Calculated properties

crystal & symmetry & case & lab value & method & remark & result \\
\hline
Pb$_{6}$Se$_{4}$S & C2 & - & - & r2SCAN & - & volumetric mass density 7.992 g/cm^3; average nearest-neighbor distance 3.003 Å; lattice constant a 7.320 Å; b 12.84 Å; c-axis lattice parameter 7.460 Å; ∠(a, c) of the conventional cell 109.4 deg \\
Bi$_{5}$Ti$_{2}$O$_{12}$ & C2/m & - & - & PBEsol & - & Debye temperature from elastic constants 326.3 K \\
AuNa$_{3}$Se$_{2}$ & R$\bar{3}$c & - & - & r2SCAN & - & volumetric mass density 4.550 g/cm^3; average nearest-neighbor distance 2.700 Å; lattice constant a 7.874 Å; c-axis lattice parameter 17.29 Å; mean distance between the Se site and its first-shell neighbors 2.427 Å \\
Cu$_{4}$W & R$\bar{3}$m & - & - & AM05 & - & density of electronic states g(E) within roughly 0.2 eV on either side of the Fermi level 0.425 states/eV per atom \\
InCsBr$_{2}$ & R$\bar{3}$m & +0.75% (0001) biaxial strain & - & rev-vdW-DF2 & - & volume 42.4 A^3/atom \\
InAlS3 & C2/m & - & - & rVV10 & - & shear modulus (VRH average) 14.91 GPa; VRH-averaged elastic modulus E 38.67 GPa; Voigt-Reuss-Hill Poisson ratio ν$_{VRH}$ 0.297 \\
OsFrF$_{6}$ & R$\bar{3}$m & -2% (10$\bar{1}$0) biaxial strain & - & PBEsol & - & net magnetic moment μ 0.38 μB/atom \\
Sr$_{2}$Ge$_{3}$Al$_{5}$ & P$\bar{4}$m2 & - & - & PET-MAD-S 1.6 (machine-learned potential) & without LO-TO splitting & highest-frequency Γ mode without LO–TO splitting 325 1/cm \\
MoPAs & C2/m & - & - & PBEsol+DMFT & - & maximum long-time d-shell magnetic moment in the paramagnetic phase 0.081 μ_B; maximum short-time (τ = 0) d-shell moment 1.730 μ_B; m*/m$_{band}$ 1.085 \\
Pb$_{7}$S$_{3}$Se$_{4}$ & R3m & - & - & HSE06 & - & calculated lowest direct bandgap 0.786 eV \\
Sn$_{2}$HfO$_{6}$ & P$\bar{3}$1m & [0001] axis strained uniaxially by +1.2% & - & N12 & - & total (electronic + ionic) dielectric constant 17.2 \\
1T-TaS2 & P-3m1 & +1.2% uniaxial strain along [11-20] & unstrained TaS2 (2H, P63/mmc): highest zone-centre phonon 404 cm⁻¹ (single crystal, 300 K, Raman spectroscopy) & optB88-vdW & without LO-TO splitting & highest-frequency Γ mode without LO–TO splitting 365 1/cm \\
Mg2Sn2PAs3 & C2 & - & - & r2SCAN & - & hole eff. mass (directional harmonic avg.) 0.225 m0 \\
elpasolite AlK$_{2}$NaF$_{6}$ & - & - & volume 13.36 Å³/atom (diffraction) & PBEsol & - & volume 13.4 A^3/atom \\
ordered Sn$_{0.125}$Si$_{0.875}$ & Amm2 & - & - & PET-MAD-S 1.6 (machine-learned potential) & - & volume 21.8 A^3/atom \\
Sc$_{4}$Sb$_{3}$Se & Pm$\bar{3}$m & - & - & HSE06 & - & density of electronic states g(E) within roughly 0.2 eV on either side of the Fermi level 0.237 states/eV per atom \\
ordered ZnS$_{0.25}$Se$_{0.75}$ & P3m1 & -0.5% (0001) biaxial strain & - & Stillinger-Weber (force field) & - & energy relative to the unstrained structure 0.426 meV/atom; mean in-plane normal stress in the tension-positive convention -0.627 GPa \\
SnSr$_{2}$I$_{6}$ & C2/m & +1.5% (001) biaxial strain & - & r2SCAN+D3(BJ) & - & energy relative to the unstrained structure 1.335 meV/atom; mean in-plane normal stress in the tension-positive convention 0.316 GPa \\
Sr4AlGa3O10 & Fmm2 & - & - & PBEsol & - & total (electronic + ionic) dielectric constant 18.2 \\
SnCu$_{2}$ & P$\bar{3}$m1 & using the Cu$_{2}$Al cell parameters & - & r2SCAN & - & average nearest-neighbor distance 2.467 Å; ⟨d$_{NN}$⟩ (Sn site, 14-fold coordination) 2.709 Å \\
Fr2NbSeCl5 & I4mm & +1.5% uniaxial strain along [001] & - & r2SCAN & - & volume 33.8 A^3/atom \\
CdFr$_{2}$H$_{4}$ & I4/mmm & - & - & PET-MAD-S 1.6+D3(BJ) (machine-learned potential) & doubtful: it relaxed to a cell whose proportions differ from the given one's by over 8% & softest optical mode frequency at q = 0 (negative if unstable) -60.92 1/cm \\
AlNiSrGe$_{2}$ & I4mm & - & - & PBEsol & - & density of electronic states g(E) within roughly 0.2 eV on either side of the Fermi level 0.328 states/eV per atom; shear modulus (VRH average) 45.05 GPa; VRH-averaged elastic modulus E 113.9 GPa; single-crystal elastic constant C11 143.1 GPa; single-crystal elastic constant C12 42.57 GPa; single-crystal elastic constant C13 53.33 GPa \\
ZnInAsSe & R3m & - & - & PET-OMAD-S (machine-learned potential) & without LO-TO splitting & highest-frequency Γ mode without LO–TO splitting 232 1/cm \\
CuAu-ordered copper indium diselenide & - & - & CuInSe2 (I-42d): shear modulus 21.81 GPa (polycrystal, 295 K, from pulse-echo speeds of sound); CuInSe2 (chalcopyrite, I-42d): Young's modulus 68.8 GPa (ultrasound) & r2SCAN & - & shear modulus (VRH average) 22.76 GPa; VRH-averaged elastic modulus E 60.78 GPa; single-crystal elastic constant C11 99.18 GPa; single-crystal elastic constant C12 34.06 GPa; single-crystal elastic constant C13 52.21 GPa; single-crystal elastic constant C33 78.23 GPa \\
Mg$_{4}$CdS$_{2}$Se$_{3}$ & R3m & - & - & HSE06 & - & calculated E$_{gap}$ 3.15 eV \\
IrZrLiGe & F$\bar{4}$3m & - & - & HSE06 & - & E$_{f}$ -0.93 eV atom⁻¹ \\
MgRbAsBrCl$_{5}$ & P1 & - & - & PBEsol & - & total (electronic + ionic) dielectric constant 9.8 \\
PbTi$_{2}$Sr$_{3}$O$_{9}$ & P$\bar{3}$m1 & - & - & HSE06 & - & softest optical mode frequency at q = 0 (negative if unstable) -77.03 1/cm \\
TaIr2Ga & I4/mmm & - & - & MS1 & - & E$_{f}$ -0.60 eV atom⁻¹ \\
Cu$_{4}$TiLi & F$\bar{4}$3m & using the LiZrCu$_{4}$ cell parameters & - & HSE06 & - & calculated E$_{gap}$ 0.00 eV \\
RhBa$_{2}$ & Fm$\bar{3}$m & using the Sr$_{2}$Rh cell parameters & - & optPBE-vdW & - & softest optical mode frequency at q = 0 (negative if unstable) 90.53 1/cm \\